Computed values

With WC, we obtain for Ti$_{2}$CrN$_{3}$ in Immm, #71 (biaxial ε$_{∥}$ = +1.6%, (001) plane) a theoretical band gap of 0.00 eV.
Calculations on roquesite (copper indium sulfide) with PBE yield a volume of 21.9 Å³ per atom. When it is measured, the volume is 21.20 Å³/atom (diffraction).